Computed values

Calculations on Sc3Zr3Ru3CuPt2 (Imm2) with GGA-PBEsol yield a mean interatomic distance between copper and its 8 nearest neighbouring atoms of 2.775 Å. Calculations on GaPt2Zr2As (I-42d, No. 122) with HSE yield a theoretical VBM–CBM gap of 1.45 eV. Calculations on SrZn2Ge2 (C2/m) with vdW-DF-cx yield a N(E) within ~0.2 eV of E_F of 0.150 states/eV per atom and a (ρλ)_avg over directions of 59.57 10⁻¹⁶ Ω m². With GGA-PBEsol, we obtain for ZnHg3CdSTe4 (Cm, No. 8) an enthalpy of formation of -0.27 eV/atom. Calculations on Sc4ZnMgO8 (R3m, No. 160) with GGA-PBEsol yield a n_avg (long-wavelength limit, mean over directions) of 2.080 and a birefringence Δn (n_e − n_o) of -0.075. Calculations on Cd2HgZnSe4 (Pmm2) with PBEsol+D3(BJ) yield an enthalpy of formation of -0.39 eV/atom. With r2SCAN+rVV10, we obtain for PdTeSe (P2_1/c, No. 14) (+1.6% uniaxial strain along [010]) a length of lattice vector a of 6.669 Å, a lattice parameter b of 6.358 Å, a lattice constant c of 6.404 Å, a ρ of 7.658 g/cm³, an average nearest-neighbor distance of 2.562 Å and a minimum first-shell distance around Se of 2.393 Å. Calculations on OsV2 (P-3m1, No. 164) with HSE (remark: without LO-TO splitting) yield a highest-frequency Γ mode without LO–TO splitting of 316 cm-1. With GGA-PBEsol, we obtain for Hf4ZnGaN2 (P-6m2) a K_0 of 163 GPa. With LDA, we obtain for Al3GaAs2Sb2 (Cm, No. 8) a reciprocal of the direction-averaged inverse hole effective mass of 0.165 m_e. Calculations on Zn2Cd3Se4Te (Imm2, No. 44) with HSE yield a length of lattice vector a of 4.260 Å, a lattice parameter b of 21.58 Å, a lattice constant c of 5.999 Å, a ρ of 5.489 g/cm³, an average nearest-neighbor distance of 2.563 Å and a mean interatomic distance between selenium and its 4 nearest neighbouring atoms of 2.581 Å. Calculations on Ti3HfSi2C6 (P3m1, No. 156) (+1.5% biaxial strain in the (0001) plane, other dimensions held) with r²SCAN yield a lowest Γ-point phonon frequency excluding acoustic modes (imaginary reported as negative) of 48.23 cm-1. Calculations on Mn3FeAl4 (P4/mmm) (+3% biaxial strain in the (110) plane, other dimensions held) with HSE03 (remark: doubtful: it relaxed to a cell whose proportions differ from the given one's by over 8%) yield a total magnetic moment per atom of 1.69 μB/atom. With r²SCAN, we obtain for As2O2S (C2/c) (remark: doubtful: it relaxed to a cell whose proportions differ from the given one's by over 8%) an average volume per atom of 20.7 A^3/atom. With GGA-PBEsol, we obtain for Ga3TlTe4S4 (P1, No. 1) an enthalpy of formation of -0.10 eV/atom. Calculations on MnSrGe (P4/nmm, No. 129) (-1% uniaxial strain along [001]) with GGA-PBEsol yield an average volume per atom of 23.6 A^3/atom. In the lab, unstrained MnSrGe (P4/nmm) shows a volume of 24.26 Å³/atom (diffraction).